{"formula": "Ti₄In₅AgAl₆", "sg": "Fmmm", "xc": "MACE-MPA-0 (machine-learned potential)", "formation enthalpy [eV atom⁻¹]": -0.2}
{"formula": "TiCoSn", "sg": "P6₃/mmc", "case": "(112̄0) surface, 8.8 Å slab", "xc": "DFT (LDA)", "electron work function [eV]": 4.8}
{"formula": "CaMg₅Sn₆", "sg": "C2/m", "xc": "DFT-r2SCAN", "average volume per atom [A^3/atom]": 24}
{"formula": "ScAsS₃", "sg": "Pnma", "case": "Sn substituting for As (SnAs), substitution level 1/8", "xc": "r2SCAN+D3(BJ)", "M_tot per cell [μB]": 1, "largest local spin magnetic moment μ_spin [μB]": 0.195}
{"formula": "Sr₄Ni₂Pt₆Si₇Ge", "sg": "I4̄2m", "xc": "DFT-HSE06", "average volume per atom [A^3/atom]": 18}
{"formula": "W₂NiB₂", "sg": "Immm", "case": "(0 1 0) surface, 6.8 Å slab", "xc": "DFT-r2SCAN", "electron work function [eV]": 5.1}
{"formula": "Cu₂ZnO₃", "sg": "Pmmn", "case": "(1 0 0) surface, 5.9 Å slab", "xc": "WC", "remark": "doubtful: it includes the strain energy of another functional's geometry", "surface energy per unit area [J/m^2]": 1.2}
{"formula": "NbCo₄Ni", "sg": "F4̄3m", "case": "neutral Ni on the Co site (NiCo), 24-atom simulation cell, with respect to the elemental phases", "xc": "DFT-PBEsol", "E_form [eV]": -0.1}
{"formula": "LaAgIn₅", "sg": "P4/mmm", "case": "neutral In self-interstitial (Inᵢ), 28-atom simulation cell", "xc": "DFT-r2SCAN", "largest host-atom relaxation distance [Å]": 0.232}
{"formula": "CaCuSb", "sg": "P6₃/mmc", "xc": "DFT-r2SCAN", "lattice parameter a [Å]": 4.432, "length of lattice vector c [Å]": 8.238, "experiment": "a = 4.451, c = 8.146 Å (diffraction)"}
{"formula": "CaMgSc4O8", "sg": "R3m", "case": "neutral O vacancy (next to 4 Sc), 28-atom cell", "xc": "DFT-r2SCAN", "average nearest-neighbor outward relaxation at the defect site [Å]": 0.057, "largest host-atom relaxation distance [Å]": 0.130}
{"formula": "Ba₂TlPCl₂", "sg": "P6̄m2", "xc": "SevenNet-l3i5 (machine-learned potential)", "average volume per atom [A^3/atom]": 37}
{"formula": "In₂S₂Se", "sg": "C2/c", "case": "(0 0 1) surface, 6.0 Å slab", "xc": "TM", "E_vac − E_CBM [eV]": 4.5}
{"formula": "MgHg₂Te₃", "sg": "Cm", "case": "I substituting for Te (ITe) (next to 2 Hg and 2 Mg), substitution level 1/18", "xc": "MS1", "remark": "doubtful: it includes the strain energy of another functional's geometry", "substitution energy [eV]": 0.3}
{"formula": "Ta₂Ge", "sg": "Pnma", "case": "(1 0 0) surface, 6.8 Å slab", "xc": "DFT-r2SCAN", "calculated VBM–CBM gap [eV]": 0.0, "experiment": "bulk Ta2Ge (phase not stated): band gap 0 eV (a metal, no gap)"}
{"formula": "A15 Mo3Si", "sg": "Pm-3n", "xc": "DFT-PBEsol", "lattice parameter a [Å]": 4.862, "experiment": "a = 4.89 Å (cubic)"}
{"formula": "Ta₃MoN₄", "sg": "P2/m", "case": "(1 1 0) surface, 12.5 Å slab", "xc": "DFT-PBEsol", "D(E) averaged from about 0.2 eV below to about 0.2 eV above E_F [states/eV per atom]": 0.410}
{"formula": "Ta₇NbN₄", "sg": "P3m1", "case": "neutral Ta-site vacancy (VTa) (site 1 of 7), 48-atom simulation cell", "xc": "DFT-r2SCAN", "D(E) averaged from about 0.4 eV below to about 0.4 eV above E_F [states/eV per atom]": 0.415}
{"formula": "AlGa", "sg": "Amm2", "case": "Cd substituting for Al (CdAl) (next to 8 Al and 2 Ga), substitution level 1/15", "xc": "DFT-r2SCAN", "D(E) averaged from about 0.4 eV below to about 0.4 eV above E_F [states/eV per atom]": 0.350}
{"formula": "Co3Ga3Ge", "sg": "R-3m", "case": "neutral Ga vacancy, 28-atom cell", "xc": "DFT-r2SCAN", "average nearest-neighbor outward relaxation at the defect site [Å]": 0.036, "largest host-atom relaxation distance [Å]": 0.126}
{"formula": "Y₄ZnSe₃", "sg": "I4/mmm", "xc": "DFT-PBEsol", "D(E) averaged from about 0.4 eV below to about 0.4 eV above E_F [states/eV per atom]": 0.492}
{"formula": "Fr₂NbSeBr₅", "sg": "I4mm", "case": "(1 0 0) surface, 15.1 Å slab", "xc": "HSE12", "calculated min. direct gap [eV]": 2.792}
{"formula": "YBi₂ScO₆", "sg": "P1", "xc": "DFT-PBEsol", "remark": "doubtful", "electron effective mass [m_0]": 0.83}
{"formula": "BaGaAl", "sg": "P4/nmm", "case": "(1 0 0) surface, 8.9 Å slab", "xc": "SCAN+rVV10", "electron work function [eV]": 2.8}
{"formula": "double perovskite Ca₂CoTeO₆", "case": "neutral O-site vacancy (VO) (site 1 of 3), 40-atom simulation cell", "xc": "DFT-HSE06", "calculated width of the largest electronic gap close to E_F [eV]": 3.159, "calculated electronic gap between occupied and empty levels [eV]": 3.159, "M_tot per cell [μB]": 12, "largest local spin magnetic moment μ_spin [μB]": 2.681}
{"formula": "MnGaB", "sg": "Cmmm", "case": "(1 1 0) surface, 5.5 Å slab", "xc": "PBEsol+DMFT", "calculated VBM–CBM gap [eV]": 0.0}
{"formula": "Hf₄AlP", "sg": "I422", "case": "Ti substituting for Hf (TiHf), substitution level 1/16", "xc": "DFT-r2SCAN", "D(E) averaged from about 0.4 eV below to about 0.4 eV above E_F [states/eV per atom]": 0.433}
{"formula": "TaRu2RhAl2", "sg": "P4mm", "xc": "rMS-RPBEl", "calculated VBM–CBM gap [eV]": 0.0}
{"formula": "Cd2Zn4SeTe5", "sg": "P3m1", "case": "neutral Cd vacancy (site 1 of 2), 36-atom cell, from the pure elements", "xc": "DFT-r2SCAN", "E_form [eV]": 2.3}
{"formula": "V₆RhCo", "sg": "Pm3̄", "xc": "DFT-r2SCAN", "D(E) averaged from about 0.4 eV below to about 0.4 eV above E_F [states/eV per atom]": 0.916}
{"formula": "Sr₄Bi₂O", "sg": "P2₁/m", "case": "neutral Bi self-interstitial (Biᵢ), 28-atom simulation cell", "xc": "DFT-PBEsol", "remark": "doubtful", "M_tot per cell [μB]": 0.335, "largest local spin magnetic moment μ_spin [μB]": 0.064}
{"formula": "inverse Heusler Mn₂FeGa", "sg": "F4̄3m", "case": "(1 1 0) surface, 4.0 Å slab", "xc": "PBEsol+SOC", "D(E) averaged from about 0.2 eV below to about 0.2 eV above E_F [states/eV per atom]": 1.422, "largest local spin magnetic moment μ_spin [μB]": 2.920, "highest atom-resolved orbital moment m_L in absolute value [μB]": 0.053}